Simulation summary

We ran r2SCAN meta-GGA on SmTl (space group Pm-3m) and found that its distance between the nearest samarium and thallium atoms is 3.32 angstrom. When IrRh2Mo (space group Cmcm) is calculated with r2SCAN meta-GGA, the ⟨V_Bader⟩(Mo) is 12.2 Å³, the ⟨V_Bader⟩(Rh) is 14.1 Å³ and the ⟨V_Bader⟩(Ir) is 16.2 Å³. We ran r²SCAN+rVV10 on PdTe2 (space group Pnma) and found that its plasma energy is 3.84 eV, its rms electron group velocity at E_F is 5.78 ×10⁵ m/s, its ρ·λ is 20.3 ×10⁻¹⁶ Ω m², its minimum unscreened plasma frequency is 3.57 eV, its highest plasma frequency ω_p in any direction is 4.09 eV and its resistivity–mean free path product along the best axis is 18.5 ×10⁻¹⁶ Ω m². In the lab, PdTe2 (P-3m1) shows a plasma energy of 4.5 eV (in the basal plane, 10 K, infrared reflectivity). We ran r2SCAN meta-GGA on Fe8W3Zr (space group P3m1) and found that its DOS at E_F with SOC is 0.86 per eV per atom and its cohesive energy E_c including the spin-orbit interaction is 5.34 eV per atom. We ran r2SCAN meta-GGA on AlIn4Ag3Sr2 (space group P-4m2) and found that its Al 3p orbital occupancy per atom is 2.3 and its E_F-referenced center of mass of the occupied Al 3p partial DOS is -2.92 eV. When Zn3PtCa2Ge4 (space group P-4m2) is calculated with r2SCAN meta-GGA, the distance between the nearest zinc and germanium atoms is 2.43 angstrom, the distance between the nearest platinum and germanium atoms is 2.54 angstrom and the distance between the nearest calcium and germanium atoms is 3.19 angstrom. We ran r2SCAN meta-GGA on Fe2YB2 (space group P-1) and found that its elastic modulus c45 is 11.0 GPa, its elastic modulus c46 is 11.1 GPa and its elastic modulus c56 is 7.5 GPa. We ran r²SCAN+rVV10 on C24H32N10NiO10 (space group P-1) and found that its energy above the ground-state hull is 153 meV per atom, its crystal binding energy relative to isolated atoms is 4.81 eV per atom and its density is 1.65 g/cc. When TaSc2Mg3N6 (space group C2/m) is calculated with r2SCAN meta-GGA, the reflectance at 450 nm is 22 %, the reflectance at 550 nm is 17 %, the reflectance at 633 nm is 14 % and the reflectance at 650 nm is 13 %. When Au2Cu3La (space group P6/mmm) is calculated with r2SCAN meta-GGA, the reflectance at 450 nm is 48 %, the reflectance at 550 nm is 51 %, the reflectance at 633 nm is 55 % and the reflectance at 650 nm is 58 %. We ran HSE06 hybrid DFT on ordered Sr0.5Ca0.5Te (space group P4/mmm) and found that its calculated minimum vertical gap between the valence and conduction bands is 2.37 eV, its calculated band gap in the presence of spin-orbit coupling is 2.06 eV and its calculated SOC-corrected minimum direct gap is 2.06 eV. When C14H13AgBF4N5 (space group P-1) is calculated with r²SCAN+rVV10, the N 2p orbital occupancy per atom is 3.4, the N 2p-band center vs. VBM (occupied states) is -4.23 eV, the H 1s orbital occupancy per atom is 0.7, the H 1s-band center vs. VBM (occupied states) is -6.08 eV, the F 2p orbital occupancy per atom is 5.6 and the F 2p-band center vs. VBM (occupied states) is -4.24 eV.